1. Ga3B2As4Sb in Cm: PBEsol (remark: without LO-TO splitting) highest Γ-point phonon frequency 592 cm⁻¹
2. Cd2ZnSeTe2 in I-4m2, on the lattice of Hg2ZnSeTe2: r2SCAN (remark: without LO-TO splitting) highest Γ-point phonon frequency 183 cm⁻¹
3. SrPtGe2 in #166: PBEsol (remark: without LO-TO splitting) highest Γ-point phonon frequency 191 cm⁻¹
4. Cu3N in #221: MACE-MPA-0 (machine-learned potential) (remark: without LO-TO splitting) highest Γ-point phonon frequency 588 cm⁻¹; vs experiment: Cu3N (cubic anti-ReO3, Pm-3m): highest zone-centre phonon = 629.1 cm⁻¹ (film, FTIR reflectivity and transmissivity)
5. In4GaAs5 in Imm2: PBEsol (remark: without LO-TO splitting) highest Γ-point phonon frequency 242 cm⁻¹; vs experiment: In0.8Ga0.2As (alloy, F-43m): highest zone-centre phonon = 250 cm⁻¹ (far-infrared reflectivity)
6. NaAgGa2S2Te2 in #5: MACE-MPA-0+D3(BJ) (machine-learned potential) (remark: without LO-TO splitting) highest Γ-point phonon frequency 328 cm⁻¹
7. MgTaZn2 in Fm-3m: HSE06 (remark: without LO-TO splitting) highest Γ-point phonon frequency 263 cm⁻¹
8. MoSnS4 in #82: PET-OMat-S (machine-learned potential) (remark: without LO-TO splitting) highest Γ-point phonon frequency 426 cm⁻¹
9. RbBrCl2 in #166: r2SCAN (remark: without LO-TO splitting) highest Γ-point phonon frequency 273 cm⁻¹
10. Sc2InGa2N5 in C2/m: PET-OMAD-S (machine-learned potential) (remark: without LO-TO splitting) highest Γ-point phonon frequency 650 cm⁻¹
11. CsLiPdH2 in #107: r2SCAN (remark: without LO-TO splitting) highest Γ-point phonon frequency 1844 cm⁻¹
12. MgPb3Ga4O10 in #1: r2SCAN (remark: without LO-TO splitting) highest Γ-point phonon frequency 722 cm⁻¹